{"compound": "CsLuF4", "space_group": "P2_1/c", "system": "gap: own, wavelength: 589, thickness: 500", "method": "r²SCAN", "calculated optical absorption edge minus bandgap [eV]": 0.42, "calculated Kane energy parameter of the lowest vertical band-to-band transition [eV]": 0.29, "polarization-dependent absorption edge shift [eV]": 0.06, "linear absorption coefficient at a wavelength of 589 nm [per μm]": 0.00, "photovoltaic efficiency limit for an absorber thickness of 500 nm [%]": 0.0, "589 nm refractive index": 1.53}
{"compound": "AuGaAl", "space_group": "P4/nmm", "method": "r²SCAN", "formation enthalpy [eV atom⁻¹]": -0.36}
{"compound": "LiCu", "space_group": "P4/mmm", "method": "r²SCAN", "crystal density [g/cm^3]": 4.69, "cohesive energy [eV atom⁻¹]": 2.70, "D(EF) [per eV per atom]": 0.30}
{"compound": "PbGe2Br3Cl3", "space_group": "P3", "method": "optB86b-vdW", "calculated bandgap energy [eV]": 2.47}
{"compound": "collapsed tetragonal CaFe2As2", "space_group": "I4/mmm", "method": "GGA-PBEsol", "crystal density [g/cm^3]": 6.36, "D(EF) [per eV per atom]": 0.44}
{"compound": "Cs2Cu2HfSe4", "space_group": "C222", "method": "r2SCAN+rVV10", "crystal density [g/cm^3]": 5.87, "decomposition energy (negative if stable) [meV atom⁻¹]": 5, "cohesive energy [eV atom⁻¹]": 4.20}
{"compound": "KLiO", "space_group": "P4/nmm", "method": "HSE", "calculated smallest direct gap [eV]": 4.53, "crystal density [g/cm^3]": 2.60, "decomposition energy (negative if stable) [meV atom⁻¹]": 29}
{"compound": "HfPd", "space_group": "Pm-3m", "experiment": "HfPd (Cmcm): formation enthalpy = -134.8 kJ/mol (high-temperature mixing calorimetry at 1400 K)", "method": "r²SCAN", "formation enthalpy [eV atom⁻¹]": -0.61}